Calculated properties

NaTi$_{4}$BiO$_{8}$ (R3m, rhombohedral) by LAK => N(E) within ~0.4 eV of E$_{F}$ 0.226 states/eV per atom, spin polarization P close to the Fermi level 12.47 %, largest single-site spin moment (m$_{max}$) 0.559 μ_B
YPt$_{4}$B (P6/mmm, hexagonal) by LAK => N(E) within ~0.4 eV of E$_{F}$ 0.332 states/eV per atom
elemental tantalum (Ta) (I4/mmm, tetragonal) by PBE => N(E) within ~0.4 eV of E$_{F}$ 1.188 states/eV per atom, maximum zone-centre phonon frequency ω$_{max}$ of the modelled cell 151.8 cm-1
Hf5Nb2N7 (C2/m) by LDA => N(E) within ~0.4 eV of E$_{F}$ 0.291 states/eV per atom
Ta10Ge5Si (Fmm2), -1.2% biaxial strain in the (001) plane by PBEsol => N(E) within ~0.4 eV of E$_{F}$ 0.369 states/eV per atom, E(ε) − E(0) 6.163 meV atom⁻¹, average of the two in-plane principal stresses (tension taken as positive) -5.065 GPa
YFe$_{3}$ (R$\bar{3}$m, rhombohedral), +1.5% uniaxial strain along [0001] by PBEsol => N(E) within ~0.4 eV of E$_{F}$ 1.041 states/eV per atom, spin polarization P close to the Fermi level -11.47 %, largest single-site spin moment (m$_{max}$) 1.987 μ_B, E(ε) − E(0) 2.073 meV atom⁻¹, uniaxial stress (tension positive) 2.811 GPa; vs expt.: unstrained YFe3 (R-3m): ordered moment 1.77 μB (polycrystal, for Fe, 2 K, mean over Fe sites)
TiRuO4 (P-421m) by r2SCAN => N(E) within ~0.4 eV of E$_{F}$ 0.482 states/eV per atom
NbWS$_{2}$Se$_{2}$ (Pm, monoclinic), +1.5% uniaxial strain along [010], other dimensions held by GFN1-xTB (tight binding) => N(E) within ~0.4 eV of E$_{F}$ 0.517 states/eV per atom